Calculated properties

formula & space group & case & functional & remark & calculated min. direct gap [eV] & experiment \\
\hline
Se2 Sn1 Zn1 & R-3m & - & B3LYP & doubtful: the step to a band edge, which was taken from another method's bands, may not hold here & 1.168 & - \\
Br2 Cl1 Cs1 Pb1 & P4/mmm & at 2 GPa & DFT-LDA & - & 1.337 & Br2 Cl1 Cs1 Pb1 (alloy, Pnma) at ambient pressure: band gap 2.59 eV \\
Bi2InSbS6 & - & sheet & HSE06@PBE & - & 1.892 & - \\
KBr & F-43m & - & WC & - & 4.451 & KBr (Fm-3m): band gap 7.4 eV \\
HfZrTi2O8 & I-4 & +1% biaxial strain in the (001) plane & GLLB-SC & - & 5.544 & - \\
Al2 As4 B1 In1 & Pm & - & DFT-LDA & - & 0.515 & - \\
Sb2OS2 & - & sheet, +4.8% uniaxial strain in its plane, at right angles to a shortest lattice vector & DFT (r2SCAN) & - & 2.431 & - \\
ordered W$_{0.5}$Mo$_{0.5}$Te$_{2}$ & P-6m2 & - & DFT-LDA & - & 1.015 & - \\
La1 Lu1 O3 & P3m1 & - & rSCAN & - & 4.920 & La1 Lu1 O3 (perovskite, Pnma): optical gap 5.6 eV \\
rhombohedral BiAlO$_{3}$ & R3c & at 5 GPa & hybrid DFT (HSE06) & - & 4.003 & - \\
PbTi2SnO6 & P4mm & +1.5% biaxial strain in the (110) plane, other dimensions held & DFT (PBEsol) & - & 2.115 & - \\
SrAlSnH & P3m1 & - & DFT (PBEsol) & - & 1.219 & - \\
O6 Pb2 Sn1 Ti1 & Amm2 & - & DFT (PBE) & - & 2.048 & - \\
LaScTa2O8 & I-4 & - & LAK & - & 4.524 & - \\
Al1 B1 N2 & P3m1 & +1% biaxial strain in the (0001) plane & GW (G0W0 from PBE) & - & 6.506 & - \\
Ba3HfSn2O9 & P4/mmm & +0.5% uniaxial strain along [110] & HSE06@PBE & - & 3.496 & - \\
O1 Te1 W1 & - & free-standing 2D crystal & hybrid DFT (HSE06) & - & 1.267 & - \\
quartz (SiO$_{2}$) & P3$_{2}$21 & +0.75% uniaxial strain along [0001] & HSE06@PBE & - & 7.951 & unstrained SiO2 (P42/mnm): optical gap 8.75 eV (single crystal, 290 K, optical absorption threshold) \\
O3 Sr1 Ti1 & Amm2 & - & GW (G0W0 from LDA) & - & 4.185 & O3 Sr1 Ti1 (Pm-3m): smallest direct gap 3.85 eV (spectroscopic ellipsometry at room temperature) \\
B1 P1 S4 & I222 & +3.6% biaxial strain in the (001) plane, other dimensions held & HSE06@PBE & - & 3.403 & unstrained B1 P1 S4 (alloy, Ibam): band gap 3.3 eV (UV-vis-NIR spectroscopy) \\
Cd8S7Se & P2/m & - & hybrid DFT (HSE06) & - & 0.936 & - \\
ordered Ba$_{0.5}$Sr$_{0.5}$HfO$_{3}$ & P4/mmm & +3% biaxial strain in the (001) plane & HSE06@PBE & - & 5.480 & - \\
WMo3S4Se4 & Pm & -2% biaxial strain in the (001) plane & HSE06@PBE & - & 1.482 & - \\
Ba1 Bi1 F1 S2 & P4/nmm & - & HSE06@PBE & - & 1.365 & - \\